WSn2S3Te2Se (space group Cm, no. 8) by hybrid DFT (HSE06) -> calculated band gap Eg 0.00 eV
ZrPtSe2Te2 (space group Cm) by r2SCAN+rVV10 -> V/N 26.2 Å³/atom
Mg2Cd3Te5 (space group I-4m2, no. 119) by BLYP -> V/N 37.0 Å³/atom
TaV8Mo (space group C2/m) by DFT (PBEsol) -> calculated band gap Eg 0.00 eV
CoPt2Cu3 (space group Pmmm), +0.5% biaxial strain in the (001) plane by DFT (r2SCAN) -> average DOS within approximately ±0.2 eV of the Fermi level 0.489 states/eV per atom, near-EF spin polarization -35.24 %, highest spin moment of any atom 2.197 μ_B, M_orb for the most magnetic atomic species 0.054 μ_B, E_strained − E_unstrained 0.620 meV/atom, direction-averaged in-plane stress σip (positive for tension) 1.564 GPa
Pb4SnS3Se2 (space group I4/mmm, no. 139), (110) plane strained biaxially by +3.6% by DFT (r2SCAN) -> lattice strain perpendicular to the (110) planes -0.678 %
RhCo7 (space group P-6m2, no. 187), (11-20) plane strained biaxially by +1.2% by DFT (r2SCAN) -> net magnetic moment μ 1.69 μ_B/atom
Fe5Ir (space group Cmmm, no. 65), at 7.5 GPa by DFT-LDA -> net magnetic moment μ 2.03 μ_B/atom
scheelite-type NaO4I by HSE06@PBE -> calculated band gap Eg 3.93 eV
ZnIn2SnSb4 (space group Fmm2, no. 42) by PET-OMAD-S+D3(BJ) (machine-learned potential) -> V/N 31.5 Å³/atom
C2H2Cl4 (space group P21/c), at 1.5 GPa by rVV10 -> V/N 15.9 Å³/atom
ZnTe (space group F-43m), +2.25% shear strain between [110] and [001] by hybrid DFT (HSE06) -> electron band mass 0.11 mₑ [observed: unstrained ZnTe (F-43m): electron mass 0.12 m_e (average weighted mass)]
PbNiBiF (space group P4/nmm, no. 129) by OFR2 -> R(589 nm) 48.46 %, refractive index n (λ = 589 nm) 2.976, imaginary part of the refractive index at 589 nm 2.700, refractive index n (λ = 193 nm) 1.114, imaginary part of the refractive index at 193 nm 1.885
Ba2RuFeO6 (space group Fm-3m) by PBEsol+SOC -> net magnetic moment μ 0.46 μ_B/atom
BeMnS2 (space group I-42d, no. 122) by SevenNet-0 (machine-learned potential) (remark: without LO-TO splitting) -> highest phonon wavenumber at q = 0 (without LO–TO splitting) 490 cm⁻¹
Fe2Co9Pd (space group P3m1, no. 156), -2% strain applied along the [0001] axis by DFT (PBEsol) -> average transverse strain 0.457 %
SrAsH (space group R3m), -0.75% biaxial strain in the (0001) plane by hybrid DFT (HSE06) -> calculated smallest direct gap 2.395 eV, directionally averaged hole effective mass (harmonic mean) 0.272 mₑ, median optical transition energy 5.315 eV, E_strained − E_unstrained 0.658 meV/atom, direction-averaged in-plane stress σip (positive for tension) -0.566 GPa
Ag2HgSnS2Se2 (space group C2, no. 5) by PET-OMat-S (machine-learned potential) -> transverse wave speed cT in a polycrystalline solid 1.569 km s⁻¹, Debye temperature from elastic constants 174.8 K
Ga2AlP3 (space group Cm) by PBEsol+D3 (remark: doubtful: it includes the strain energy of another functional's geometry) -> formation energy from the elements -0.45 eV per atom
Fe3Pd4 (space group C2/m, no. 12) by DFT (PBEsol) -> V/N 13.4 Å³/atom
PbTaNbV2O11 (space group R3m, no. 160), (0001) plane strained biaxially by -1% by PET-MAD-S 1.6 (machine-learned potential) -> E_strained − E_unstrained 1.901 meV/atom, direction-averaged in-plane stress σip (positive for tension) -1.960 GPa
Mo4Co2NiRu (space group Pmm2, no. 25) by DFT (r2SCAN) -> V/N 13.2 Å³/atom
TaO2 (space group Fm-3m) by MS2 (remark: doubtful: it includes the strain energy of another functional's geometry) -> energy difference ΔE vs. the rutile-type polymorph 258.1 meV/atom
B2 IrAl (space group Pm-3m), +1.5% biaxial strain in the (111) plane, other dimensions held by hybrid DFT (HSE06) (remark: doubtful) -> Fermi-surface average of vF 6.166 10⁵ m/s
tetragonal pentamolybdenum trisilicide, +1.5% strain applied along the [110] axis by DFT (r2SCAN) -> unit-cell parameter a 9.703 angstrom, lattice constant c 4.877 angstrom, theoretical density 8.160 g/cm^3, nearest-neighbor distance averaged over all atoms 2.515 angstrom, smallest first-neighbour distance of molybdenum 2.438 angstrom, maximum first-shell Mo–neighbour separation r_max 3.276 angstrom [observed: unstrained Mo5Si3 (I4/mcm): density 8.14 g/cm³ (X-ray); unstrained Mo5Si3 (tI32, I4/mcm): a = 9.62 Å]
MnPt5 (space group Amm2) by DFT (PBEsol) (remark: doubtful: a missing or small moment may come from starting with too little spin, or none) -> net magnetic moment μ 0.00 μ_B/atom
VMn2 (space group Fd-3m, no. 227) by DFT (r2SCAN) -> V/N 11.6 Å³/atom
C4H6N2Te4 (space group P-1, no. 2), at 1 GPa by r2SCAN+D3(BJ) -> directionally averaged hole effective mass (harmonic mean) 0.601 mₑ
tungsten diselenide (space group P-6m2, no. 187) by HSE06+D3 -> V/N 22.0 Å³/atom [observed: WSe2 (P63/mmc): volume 20.15 Å³/atom (diffraction)]
TiRhPtCu (space group Pmmm, no. 47), at 6 GPa by r2SCAN+SOC -> average DOS within approximately ±0.2 eV of the Fermi level 0.197 states/eV per atom, Fermi-surface average of vF 4.297 10⁵ m/s
La2NiSn (space group Pnma, no. 62) by DFT (PBEsol) (remark: without LO-TO splitting) -> highest phonon wavenumber at q = 0 (without LO–TO splitting) 160 cm⁻¹
HfTiAsB (space group P63mc, no. 186) by OFR2 -> V/N 15.3 Å³/atom